First-principles data

According to DFT (LDA), Nb$_{2}$P$_{5}$Ta (space group Cmc2$_{1}$, orthorhombic) (remark: doubtful: it includes the strain energy of another functional's geometry) has a ΔH$_{f}$ of -0.40 eV per atom.

At the MACE-MPA-0 (machine-learned potential) level, ScO2 (space group P-1) (+3% uniaxial strain along [001]) shows a volume per atom of 11.5 Å³ per atom.

At the DFT-PBEsol level, HfPdNi (space group I4mm) shows a ΔH$_{f}$ of -0.59 eV per atom.

At the SCAN+rVV10 level, La2InGa (space group P4/mmm) shows a N(E) within ~0.2 eV of E$_{F}$ of 0.535 states/eV per atom and an average Fermi velocity of 3.857 10⁵ m/s.

At the DFT-HSE06 level, BaZnTe2O7 (space group Ama2) (at 2.5 GPa) shows a volume per atom of 13.9 Å³ per atom. Experiment gives BaZnTe2O7 (Ama2) at ambient pressure a volume of 14.12 Å³/atom (296 K, diffraction).

At the DFT-PBEsol level, BaIO$_{6}$Rh (space group P312, trigonal) shows a hole conductivity effective mass (directional harmonic mean) of 3.028 m_e, a shear modulus (VRH average) of 39.15 GPa, an isotropic Young's modulus in the Voigt–Reuss–Hill (VRH) scheme of 103.7 GPa, a second-order elastic constant C$_{11}$ of 192.3 GPa and a second-order elastic constant C$_{12}$ of 104.4 GPa.

At the SG4 level, IrTe$_{2}$Tl (space group P$\bar{3}$m1, trigonal) (constrained to the KIrTe$_{2}$ lattice) (remark: without LO-TO splitting) shows a top zone-centre optical mode of 178 cm⁻¹.

According to DFT-r2SCAN, AuNi$_{5}$Sn$_{6}$ (space group R$\bar{3}$, rhombohedral) (under biaxial strain of -2.25% in the (0001) plane, other dimensions fixed) has a N(E) within ~0.4 eV of E$_{F}$ of 0.434 states/eV per atom, an E$_{strain}$ of 15.84 meV atom⁻¹ and a mean biaxial stress (tension positive) of -6.722 GPa.

According to DFT-r2SCAN, NbV2SiC4 (space group P3m1) has a ΔH$_{f}$ of -0.04 eV per atom.

At the rev-vdW-DF2 level, TiWMo2Si8 (space group P4/mmm) shows a ΔH$_{f}$ of -0.42 eV per atom.

At the DFT-r2SCAN level, beta-tellurium(VI) oxide shows a lowest zone-center optical phonon frequency (negative if imaginary) of 228.9 cm⁻¹, a lattice thermal conductivity (κ$_{xx}$ + κ$_{yy}$ + κ$_{zz}$)/3 at 300 K of 59.93 W/m·K, a κ$_{ph}$(300 K) perpendicular to the c axis of 51.07 W/m·K, a c-axis κ$_{lat}$ at 300 K of 77.64 W/m·K and an isotropic average of the lattice thermal conductivity tensor at 300 K in the absence of isotopic disorder of 62.24 W/m·K.

According to r²SCAN+rVV10, Cd$_{2}$S$_{2}$TeZn (space group I$\bar{4}$m2, tetragonal) has a hole conductivity effective mass (directional harmonic mean) of 0.537 m_e.

According to DFT-HSE06, BaBi$_{2}$Ca$_{2}$ (space group P$\bar{3}$m1, trigonal) has a calculated E$_{g}$^dir of 1.671 eV.

According to vdW-DF-cx, CdHgS$_{4}$Zn$_{2}$ (space group P$\bar{4}$2m, tetragonal) has a lowest zone-center optical phonon frequency (negative if imaginary) of 25.07 cm⁻¹.

At the MS-PBEl level, PtAg3 (space group Pm-3m) shows a volume per atom of 16.4 Å³ per atom.

According to DFT-HSE06, Pd$_{2}$Ta (space group Immm, orthorhombic) (biaxially strained by -0.75% in the (100) plane) has a volume per atom of 15.5 Å³ per atom. When unstrained Pd2Ta (Immm) is measured, the volume is 15.36 Å³/atom (diffraction).

According to r²SCAN+D3(BJ), Cd5OTe4 (space group I-4m2) has a ΔH$_{f}$ of -0.57 eV per atom.

According to DFT-PBEsol, CdGaSbTe (space group R3m, rhombohedral) has a ΔH$_{f}$ of -0.21 eV per atom.

At the vdW-DF2 level, CuPdSb$_{2}$ (space group P$\bar{3}$m1, trigonal) (remark: doubtful) shows an average Fermi velocity of 6.975 10⁵ m/s.

At the DFT-HSE06 level, AgGa$_{2}$Pd$_{2}$Y (space group P$\bar{3}$m1, trigonal) shows a calculated bandgap energy of 0.00 eV.

At the DFT-HSE06 level, Na$_{6}$S$_{2}$Se (space group I4/mmm, tetragonal) shows a calculated E$_{g}$^dir of 3.248 eV.

At the mBJ level, scandium orthovanadate (ScVO$_{4}$) (space group P2/c, monoclinic) shows a calculated bandgap energy of 2.77 eV. Experiment gives ScVO4 (I41/amd) an optical gap of 3.49 eV (77 K, lowest band of the luminescence excitation spectrum).

At the LAK level, SeTi$_{2}$ (space group P6$_{3}$/mmc, hexagonal) shows a volume per atom of 18.2 Å³ per atom. In the lab, SeTi2 (Pnnm) shows a volume of 16.46 Å³/atom (diffraction).

According to MS2, AgScSe$_{2}$ (space group I$\bar{4}$2d, tetragonal) (remark: doubtful: it includes the strain energy of another functional's geometry) has a ΔH$_{f}$ of -0.98 eV per atom.

According to HISS+SOC, AsLaSSr (space group R3m, rhombohedral) has a calculated E$_{g}$^dir of 1.818 eV.

According to mBJ, CdPbSSe (space group P3m1, trigonal) has a hole conductivity effective mass (directional harmonic mean) of 1.079 m_e.

At the DFT (LDA) level, Li$_{2}$O$_{4}$PbRb$_{2}$ (space group C2/m, monoclinic) shows an average electron effective mass of 0.40 m_e.

At the optB86b-vdW level, LaYCuGe (space group Amm2) shows a volume per atom of 24.0 Å³ per atom.

At the MACE-MPA-0 (machine-learned potential) level, MnPt$_{8}$ (space group I4/mmm, tetragonal) shows a volume per atom of 15.4 Å³ per atom.

According to DFT (LDA), LiHgBr3 (space group C2/m) has a volume per atom of 26.9 Å³ per atom.

At the DFT-r2SCAN level, Sr4Sn2TeSe5 (space group C2/m) shows a volume per atom of 31.2 Å³ per atom.

According to DFT (LDA), C$_{3}$Ge$_{2}$Zr (space group Imm2, orthorhombic) (constrained to the ZrSi$_{2}$C$_{3}$ lattice) has a calculated E$_{g}$^dir of 0.601 eV.